{"formula": "Sr3HfTi2O9", "sg": "P4/mmm", "xc": "PBEsol", "remark": "doubtful: it includes the strain energy of another functional's geometry", "ΔH_f [eV atom⁻¹]": -3.26}
{"formula": "HfWN2", "sg": "P-6m2, #187", "xc": "PBE", "ΔH_f [eV atom⁻¹]": -0.73}
{"formula": "InAlN2", "sg": "R3m", "xc": "LDA", "ΔH_f [eV atom⁻¹]": -0.85}
{"formula": "LiNbO3", "sg": "P4mm, #99", "xc": "AM05", "ΔH_f [eV atom⁻¹]": -2.48, "experiment": "LiNbO3 (rhombohedral, R3c): formation enthalpy -1342 kJ/mol (powder, 298 K, oxide melt solution calorimetry with thermochemical cycle)"}
{"formula": "SrCaZrTiO6", "sg": "P-421m", "xc": "LDA", "ΔH_f [eV atom⁻¹]": -3.57}
{"formula": "TaNbW2S8", "sg": "P-6m2", "xc": "MACE-MPA-0 (machine-learned potential)", "remark": "doubtful: it includes the strain energy of another functional's geometry", "ΔH_f [eV atom⁻¹]": -0.90}
{"formula": "KBiHf2O6", "sg": "C2/m, #12", "xc": "r2SCAN", "remark": "doubtful: it includes the strain energy of another functional's geometry", "ΔH_f [eV atom⁻¹]": -2.70}
{"formula": "YPt2Si2", "sg": "P4/nmm, #129", "xc": "PBEsol", "ΔH_f [eV atom⁻¹]": -1.16}